Formula & Space group & Case & Functional & Remark & Result & experimental value \\
\hline
Bi1 Cd1 Sb1 Sn1 & R3m, rhombohedral & Al incorporated on the Cd sublattice, 25% Al & DFT (r2SCAN) & - & near-Fermi-level density of states (DOS, window half-width ≈ 0.4 eV) 0.182 states/eV per atom & - \\
Al3 Cu1 Pt1 Ti1(010) slab & Amm2, orthorhombic & 3.7 Å film & DFT-PBEsol & - & nearest-neighbor distance averaged over all atoms 2.517 Å; slab thickness between the outermost nuclei 3.392 Å; shortest interatomic distance 2.431 Å & - \\
aluminum bromide & C2/m, monoclinic & 2D form, 3 layers & PBE+D4 & - & computed bandgap 3.70 eV & - \\
Cd2 Te3 Zn1 & P3m1, trigonal & Li incorporated on the Zn sublattice, 1 in 4 & AM05 & - & substitution energy -0.42 eV & - \\
Al1 N3 Sc1 Y1 & P3m1, trigonal & neutral vacancy on the Al sublattice, 24-atom cell & hybrid DFT (HSE06) & - & computed largest E$_g$ near the Fermi energy 0.703 eV; computed electronic gap between occupied and empty levels 0.000 eV; M$_{tot}$ per cell 2.999 μB; maximum site-projected spin moment 0.376 μB & - \\
Na1 O2 Tm1(001) slab & I4$_1$/amd, tetragonal & 5.1 Å film & DFT-PBE & - & VBM depth below vacuum 4.15 eV & - \\
Co1 Mn1 N2 & R3m, rhombohedral & - & DFT-PBEsol & - & cell length a 2.978 Å; lattice constant c 14.51 Å; ρ 6.341 g/cm³; nearest-neighbor distance averaged over all atoms 1.784 Å; shortest interatomic distance 1.745 Å & - \\
TiSi2-type titanium digermanide(010) slab & - & 8.5 Å film & DFT-PBEsol & - & near-Fermi-level density of states (DOS, window half-width ≈ 0.2 eV) 0.529 states/eV per atom & - \\
Ga2AlN3 & P3m1 & (11-20) surface, 9.5 Å film & hybrid DFT (HSE06) & - & VBM depth below vacuum 6.48 eV & - \\
ordered In$_{0.25}$Ga$_{0.75}$S & P3m1, trigonal & Al incorporated on the Ga sublattice (site 2 of 3), 1 in 12 & DFT (LDA) & - & computed largest E$_g$ near the Fermi energy 1.197 eV; computed electronic gap between occupied and empty levels 1.197 eV & - \\
Mo1 S2 Ta1 Te2 & P-6m2, hexagonal & vanadium incorporated on the Ta sublattice, 1 in 4 & PBE+D3(BJ) & - & substitution energy 0.05 eV & - \\
In1 Sb1 Te3 & - & neutral vacancy on the Sb sublattice in a sheet, 20-atom cell, from the pure elements & DFT-PBE & doubtful: it includes the strain energy of another functional's geometry & E$_f$ 2.00 eV & - \\
B2 Co1 Fe1 & Pmn2$_1$, orthorhombic & - & DFT-PBEsol & - & cell length a 2.985 Å; lattice constant b 5.215 Å; lattice constant c 3.924 Å; ρ 7.415 g/cm³; nearest-neighbor distance averaged over all atoms 1.952 Å; shortest interatomic distance 1.813 Å & - \\
ordered NbAs$_{0.5}$P$_{0.5}$(010) slab & Pc, monoclinic & 14.5 Å film & DFT-PBE & - & nearest-neighbor distance averaged over all atoms 2.535 Å; slab thickness between the outermost nuclei 13.65 Å; shortest interatomic distance 2.401 Å & - \\
Li1 Pd2 Sb1(110) slab & Fm-3m, cubic & 4.5 Å film & DFT (r2SCAN) & - & near-Fermi-level density of states (DOS, window half-width ≈ 0.2 eV) 0.464 states/eV per atom & - \\
cation-ordered wurtzite Zn$_3$WN$_4$ & - & - & PBEsol+U & - & hole effective mass (harmonic mean over directions) 1.377 m_0 & - \\
Au1 Cu1 Ti2 & P4mm, tetragonal & - & WC & - & near-Fermi-level density of states (DOS, window half-width ≈ 0.4 eV) 0.586 states/eV per atom & - \\
ordered Ge$_{0.5}$Si$_{0.5}$O$_2$(001) slab & P2$_1$, monoclinic & 7.0 Å film & HSE06@PBE & - & computed bandgap 4.88 eV & - \\
Heusler Co$_2$MnSi & - & - & DFT-PBE & - & net spin moment 1.25 μB per atom & saturation moment per atom = 1.242 μB (L2_1 Heusler, 5 K, SQUID magnetometry) \\
Sb2 Se1 Sn2 Te4 & Cm, monoclinic & - & PET-MAD-S 1.6 (machine-learned potential) & - & E$_{form}$ -0.20 eV/atom & - \\
Ge2Si3C3Sn2 & P3m1 & neutral Si-on-C antisite (site 2 of 3), 30-atom cell & DFT (r2SCAN) & - & near-Fermi-level density of states (DOS, window half-width ≈ 0.4 eV) 0.070 states/eV per atom & - \\
GeSiN2O & Cc & (010) surface, 8.4 Å film & HSE06@PBE & - & computed bandgap 3.78 eV & - \\
Ca1 O4 Zn3(010) slab & Amm2, orthorhombic & 11.8 Å film & HSE06@PBE & - & VBM depth below vacuum 6.70 eV & - \\
Hf2 S6 Ti1 & P-1, triclinic & - & r²SCAN+rVV10 & - & computed bandgap 0.71 eV & - \\